{"formula": "TiVO4", "sg": "P21/m", "case": "(010) surface, 9.2 Å film", "xc": "hybrid DFT (HSE06)", "VBM depth below vacuum [eV]": 6.59}
{"formula": "stannite-type Cu2CdSnTe4", "case": "mercury dopant on a cadmium site, on 1 of 4 sublattice sites", "xc": "SCAN+rVV10", "remark": "doubtful: it includes the strain energy of another functional's geometry", "energy of substitution [eV]": 0.52}
{"formula": "CuC2N3", "sg": "Cmcm, #63", "xc": "mBEEF", "theoretical largest gap near EF [eV]": 2.657, "theoretical ε(lowest unoccupied) − ε(highest occupied) [eV]": 2.657}
{"formula": "CeZn2Al2", "sg": "I4/mmm, #139", "xc": "DFT-PBEsol", "theoretical energy band gap [eV]": 0.00}
{"formula": "MgHfZn2", "sg": "P4/mmm, #123", "xc": "GAM", "mean atomic volume [Å³/atom]": 18.2}
{"formula": "Heusler NbCo2Al", "case": "magnesium dopant on a cobalt site, dopant: Mg, 12.5%", "xc": "DFT-PBEsol", "density of states N(E) averaged over approximately EF ± 0.4 eV [states/eV per atom]": 0.566, "spin polarisation near the Fermi level [%]": -11.50, "total magnetic moment per cell [Bohr magnetons]": 6.213, "maximum site-projected spin moment [Bohr magnetons]": 1.087}
{"formula": "Cd5Se3Te2", "sg": "Cm, #8", "case": "arsenic dopant on a tellurium site (site 1 of 2), on 1 of 6 sublattice sites", "xc": "TASK", "remark": "doubtful: the moment doesn't fit the electron count, so bands are partly filled on this k-mesh", "total magnetic moment per cell [Bohr magnetons]": 0.556, "maximum site-projected spin moment [Bohr magnetons]": 0.074}
{"formula": "NaZr2TiF11", "sg": "C2/m, #12", "xc": "DFT (r2SCAN)", "maximum site-projected spin moment [Bohr magnetons]": 1.402}
{"formula": "UPtSn", "sg": "P-62m, #189", "xc": "MACE-MPA-0 (machine-learned potential)", "mean atomic volume [Å³/atom]": 22.1, "measured": "UPtSn (F-43m): volume 24.14 Å³/atom (diffraction)"}
{"formula": "Cd6SeTe5", "sg": "P1, #1", "case": "neutral tellurium vacancy (site 4 of 5), 24 atoms per supercell, pure elements as reference", "xc": "DFT (r2SCAN)", "formation energy [eV]": 2.74}
{"formula": "Sc5Pd2Au", "sg": "I4/mcm, #140", "xc": "TASK", "density of states N(E) averaged over approximately EF ± 0.4 eV [states/eV per atom]": 0.882}
{"formula": "PtNi2Cu3", "sg": "P-6m2, #187", "xc": "HISS", "density of states N(E) averaged over approximately EF ± 0.2 eV [states/eV per atom]": 0.400}
{"formula": "Cs2PoI6 (111)", "sg": "Fm-3m, #225", "case": "20.3 Å thick", "xc": "GAM", "VBM depth below vacuum [eV]": 5.70}
{"formula": "Ta3W2Mo (010)", "sg": "Cmmm, #65", "case": "6.8 Å thick", "xc": "AM05", "theoretical energy band gap [eV]": 0.00}
{"formula": "Ti4AgZn", "sg": "P4/mmm, #123", "xc": "DFT (r2SCAN)", "E_f [eV per atom]": -0.12}
{"formula": "antifluorite K2Po (111)", "case": "14.3 Å thick", "xc": "WC", "electron affinity (EA) [eV]": 1.87}
{"formula": "Y2PdGe (010)", "sg": "Amm2, #38", "case": "7.7 Å thick", "xc": "DFT-PBEsol", "density of states N(E) averaged over approximately EF ± 0.2 eV [states/eV per atom]": 0.815}
{"formula": "Cu3Nb2O8", "sg": "P-1, #2", "case": "indium dopant on a copper site (site 1 of 2), on 1 of 6 sublattice sites", "xc": "vdW-DF-C09", "remark": "not the ground state", "total magnetic moment per cell [Bohr magnetons]": 0.000, "maximum site-projected spin moment [Bohr magnetons]": 0.002}
{"formula": "YCu3Ga2", "sg": "P63/mmc, #194", "xc": "DFT-PBEsol", "mean atomic volume [Å³/atom]": 15.7}
{"formula": "Sc2MoSi2", "sg": "P4/mbm", "xc": "DFT-PBEsol", "elastic tensor component C33 [GPa]": 170.3, "elastic tensor component C44 [GPa]": 105.4, "Poisson's ratio (Voigt–Reuss–Hill average)": 0.220, "vL (polycrystal) [km s⁻¹]": 7.333, "transverse sound velocity vt of the polycrystalline aggregate [km s⁻¹]": 4.395, "Debye temperature from elastic wave velocities [K]": 566.1}
{"formula": "HfPt4S2Se8", "sg": "P-3m1, #164", "case": "neutral sulfur vacancy, 45 atoms per supercell, pure elements as reference", "xc": "HSE06+D3(BJ)", "remark": "doubtful: it includes the strain energy of another functional's geometry", "formation energy [eV]": 2.57}
{"formula": "Ti2WAl (110)", "sg": "Fm-3m, #225", "case": "6.7 Å thick", "xc": "AM05", "density of states N(E) averaged over approximately EF ± 0.2 eV [states/eV per atom]": 1.108}
{"formula": "Ti2Co2Pd (101)", "sg": "P4/mbm, #127", "case": "5.3 Å thick", "xc": "MACE-MPA-0 (machine-learned potential)", "E_surf [J/m^2]": 2.11}
{"formula": "Gd5Se2O10Br3", "sg": "C2/m, #12", "case": "niobium dopant on a selenium site, on 1 of 4 sublattice sites", "xc": "DFT-PBEsol", "total magnetic moment per cell [Bohr magnetons]": 69, "maximum site-projected spin moment [Bohr magnetons]": 6.858}
{"formula": "Hf2CS", "sg": "R3m", "xc": "hybrid DFT (HSE06)", "elastic tensor component C33 [GPa]": 362.7, "elastic tensor component C44 [GPa]": 151.1, "Poisson's ratio (Voigt–Reuss–Hill average)": 0.203}
{"formula": "Ni3AuC", "sg": "Pm-3m", "case": "Ga substituting for Au, 1 in 8", "xc": "DFT-PBEsol", "energy of substitution [eV]": -1.57}
{"formula": "Zr4IrPt (101)", "sg": "P4/mcc, #124", "case": "4.2 Å thick", "xc": "hybrid DFT (HSE06)", "remark": "doubtful: it includes the strain energy of another functional's geometry", "E_surf [J/m^2]": 1.80}
{"formula": "HP2-SiS2", "case": "copper dopant on a silicon site (site 2 of 3), on 1 of 12 sublattice sites", "xc": "DFT-PBEsol", "energy of substitution [eV]": 3.66}
{"formula": "Fr2ThI6", "sg": "P-3m1, #164", "xc": "hybrid DFT (HSE06)", "remark": "doubtful", "electron effective mass [mₑ]": 1.47}
{"formula": "CaLa2Zn3", "sg": "P4/mmm, #123", "case": "neutral calcium vacancy, periodic cell with 24 atoms", "xc": "hybrid DFT (HSE06)", "density of states N(E) averaged over approximately EF ± 0.4 eV [states/eV per atom]": 0.641}
{"formula": "Na3AlAs2", "sg": "Ibam", "case": "Se substituting for As, 1 in 16", "xc": "DD-r²SCANH", "theoretical largest gap near EF [eV]": 1.442, "maximum site-projected spin moment [Bohr magnetons]": 0.013}
{"formula": "La2Fe2GeSi", "sg": "P4mm, #99", "case": "neutral germanium vacancy, periodic cell with 24 atoms", "xc": "DFT-PBEsol", "density of states N(E) averaged over approximately EF ± 0.4 eV [states/eV per atom]": 1.069}